Compound; Space group; System; Theory; B0 [GPa]; measured
Hf2Co3As; P63/mmc; -; r²SCAN; 205; -
Cu2MnIn2V4O16; C2/m; -; r2SCAN+U; 111; -
MnFe3O2(PO4)2; P21/c; -; r2SCAN+U; 138; -
cobalt oxyhydroxide; R3m; spin polarization neglected; r2SCAN+U; 151; -
LuFeC2; Amm2; -; GGA-PBEsol; 185; -
Be23Si3P14; Pm; -; r²SCAN; 91; -
Ti3Mn8Sn5; Pm-3m; -; r²SCAN; 84; -
ReBr2Cl2; Fdd2; -; r2SCAN+rVV10; 33; -
NaSr2Se; P4/nmm; -; r²SCAN; 19; -
CuMnRhO4; Imma; -; r2SCAN+rVV10; 186; -
MgVO2; Pmmn; -; r2SCAN+U; 176; -
TiCoB; Pnma; -; r²SCAN; 242; -
HfFe9Ge4Si2Bi; R3m; -; r²SCAN; 137; -
CdIn2SnSb4; P2221; -; r2SCAN+rVV10; 45; -
palladium ditelluride; P-3m1; -; GGA-PBEsol; 70; bulk modulus = 59 GPa (trigonal layered CdI2-type, powder, 300 K, high-pressure XRD)
Nb6CrGa3N2; R32; -; r²SCAN; 205; -
Cd3BeCr8S16; P63mc; -; r²SCAN; 89; -
Y2CoRu2; Cmce; -; r²SCAN; 116; -
KBa2RuNb2O9; P2/m; -; r²SCAN; 180; -
Sr2BeSi2O7; P-421m; -; r²SCAN; 113; -
trimanganese silicide; Fm-3m; -; r²SCAN; 194; -
CoAlO3; R3c; -; r²SCAN; 265; -
ScFe6Ga6; Immm; -; r²SCAN; 131; -
SrMn3O4; P63mc; -; r2SCAN+U; 98; -